Simulation summary

EAM (force field) run on rhombohedral PdAu in R3̄m, #166, biaxially strained by +0.75% in the (101̄0) plane finished: energy relative to the unstrained structure = 0.948 meV/atom, mean in-plane stress σ∥ (positive = tensile) = 1.264 GPa
PET-OMat-S (machine-learned potential) run on WGeSi in Cm (remark: without LO-TO splitting) finished: ω_max(Γ) = 394 cm^-1
WC run on tetragonal NbNi₉Al₂ in P4/mmm, #123, -0.75% [100] uniaxial strain (remark: doubtful) finished: density of states N(E) averaged over approximately EF ± 0.4 eV = 0.499 states/eV per atom
DFT (PBE) run on chalcostibite copper antimony disulfide, biaxially strained by +1.6% in the (001) plane finished: largest S–ligand distance in the first coordination shell = 2.633 Å, out-of-plane strain ε⊥ for the (001) orientation = -1.365 %
GW (G₀W₀@PBEsol) run on tetragonal zirconia, biaxially strained by -1.5% in the (001) plane finished: calculated band gap Eg = 5.79 eV [experiment: unstrained ZrO2 (tetragonal, P42/nmc): band gap = 5.8 eV]
DFT (PBE) run on rhombohedral Li₂TaVO₆ in R3, #146, +1% [0001] uniaxial strain (remark: doubtful) finished: CBM effective mass = 2.64 mₑ
r2SCAN+rVV10 run on tetragonal SrPbTi₂O₆ in P4/mmm, #123, biaxially strained by -1% in the (001) plane (remark: doubtful) finished: directional harmonic mean hole mass ⟨1/mh*⟩⁻¹ = 0.841 mₑ
rVV10 run on HfVSe₂Te₂, 2D form, keeping the HfTaSe₂Te₂ lattice finished: net magnetization = 0.23 μ_B/atom
r2SCAN meta-GGA run on monoclinic GaInSb₂ in Cm, #8 finished: calculated band gap Eg = 0.00 eV [experiment: Ga0.5In0.5Sb (alloy, F-43m): band gap = 0.34 eV]
PET-MAD-S 1.6 (machine-learned potential) run on In5N4As in Imm2 finished: V/N = 17.5 A^3/atom
DFT (PBEsol) run on fluorite-type LaH2 in Fm-3m (remark: without LO-TO splitting) finished: ω_max(Γ) = 962 cm^-1
DFT (PBEsol) run on magnesium titanate perovskite in Pnma, #62 finished: energy per atom referenced to the C2/m structure = -14.98 meV/atom
DFT (PBEsol) run on ScSbSeTe₂, 2D form, biaxially strained in plane by +1% finished: calculated band gap Eg = 1.01 eV
PBE+U run on cubic rubidium manganese fluoride finished: max. atomic spin moment ms = 4.635 μ_B
rSCAN run on trigonal Cd₅ZnS₅Se in P31m, #157 (remark: doubtful: it includes the strain energy of another functional's geometry) finished: ΔEf = -0.80 eV atom⁻¹
r2SCAN meta-GGA run on rocksalt germanium monosulfide finished: ΔEf = -0.15 eV atom⁻¹ [experiment: GeS (orthorhombic, Pnma): formation enthalpy = -69 kJ/mol]
LAK run on In2PSb in P-4m2, P-4m2 order with 50% unlike pairs (remark: doubtful: it includes the strain energy of another functional's geometry) finished: energy relative to the Pmm2 ordering = 0.045 meV/atom
r2SCAN meta-GGA run on nickel, -0.75% [110] uniaxial strain finished: density of states N(E) averaged over approximately EF ± 0.2 eV = 1.273 states/eV per atom, Fermi-surface average of vF = 3.457 10⁵ m/s, degree of spin polarisation around EF = -77.41 %, max. atomic spin moment ms = 0.715 μ_B [experiment: unstrained Ni (Fm-3m): ordered moment = 0.6 μB (for Ni, reduced to saturation at 0 K)]
DFT (PBEsol) run on AlB2-type zirconium diboride finished: lowest zone-centre optic mode frequency (negative when imaginary) = 463.1 cm^-1
MACE-MPA-0 (machine-learned potential) run on β-copper(I) tetraiodomercurate(II) in I4̄2m, #121, biaxially strained by -2.4% in the (100) plane finished: V/N = 34.6 A^3/atom [experiment: unstrained Cu2HgI4 (I-42m): volume = 32.45 Å³/atom (diffraction)]
PBE+D3(BJ) run on rhombohedral indium monosulfide in R3m, #160, keeping the InSe lattice finished: bulk modulus K = 11 GPa
r2SCAN meta-GGA run on rhombohedral Mg₃InGaO₆ in R3m, #160 finished: CBM effective mass = 0.32 mₑ
DFT (PBEsol) run on tetragonal La₆CdInC₂ in P4/mmm, #123, biaxially strained by +1.6% in the (110) plane finished: out-of-plane strain ε⊥ for the (110) orientation = -1.243 %
DFT (PBE) run on monoclinic FeNiSi₂ in P2₁, #4, +2% [100] uniaxial strain finished: cell parameter a = 4.543 Å, cell parameter along the b axis = 4.447 Å, unit cell dimension c = 4.440 Å, theoretical density = 6.321 g/cm³, mean nearest-neighbour (NN) spacing = 2.310 Å, minimum first-shell distance around Si = 2.291 Å